At the MACE-MPA-0 (machine-learned potential) level, NaTaO3 (sodium tantalum oxide) [R3c] shows an average volume per atom of 12.3 A^3/atom. Experiment gives NaTaO3 (Pnma) a volume of 11.74 Å³/atom (diffraction).

According to GGA-PBEsol, BaCaMnCoO5 [I4/mmm] (remark: doubtful) has an average volume per atom of 11.7 A^3/atom.

According to rVV10, Nb3Te5Se [Cm] has an average volume per atom of 27.3 A^3/atom.

According to rVV10, La4HF3Cl8 [Imm2] has an average volume per atom of 23.7 A^3/atom.

At the r2SCAN meta-GGA level, Ta2Co3Sn intermetallic [P63/mmc] shows an average volume per atom of 14.0 A^3/atom.

At the r2SCAN meta-GGA level, Hf2NbWC4 (hafnium niobium tungsten carbide) [C2/m] shows an average volume per atom of 11.5 A^3/atom.

According to PET-OMat-S (machine-learned potential), MgCuAs (magnesium copper arsenide) [P63mc] has an average volume per atom of 16.8 A^3/atom. Experiment gives MgCuAs (P4/nmm) a volume of 16.31 Å³/atom (diffraction).

According to GGA-PBEsol, Bi2AsS [R-3m] has an average volume per atom of 25.4 A^3/atom.

According to MACE-MPA-0 (machine-learned potential), CoIr3In8 [P422] has an average volume per atom of 20.3 A^3/atom.

According to PET-OMat-S (machine-learned potential), Co4PdNi intermetallic [P-6m2] has an average volume per atom of 11.7 A^3/atom.

At the r2SCAN meta-GGA level, Mg2LaZn2 intermetallic [I4/mmm] shows an average volume per atom of 23.0 A^3/atom.

According to HSE06+D3(BJ), ScSbS3 [P21/m] has an average volume per atom of 22.0 A^3/atom.

According to r2SCAN meta-GGA, Ta3VFe4P4 (tantalum vanadium iron phosphide) [Pm] has an average volume per atom of 12.2 A^3/atom.

At the r2SCAN meta-GGA level, In2AlTe4 (indium aluminum telluride) [I-42m] (remark: doubtful: it relaxed to a cell whose proportions differ from the given one's by over 8%) shows an average volume per atom of 36.4 A^3/atom.

At the SevenNet-l3i5+D3(BJ) (machine-learned potential) level, Ca12Sn2SiGeO4 [Pmm2] shows an average volume per atom of 21.2 A^3/atom.

According to r2SCAN meta-GGA, Ti5Se4 [I4/m] has an average volume per atom of 18.2 A^3/atom.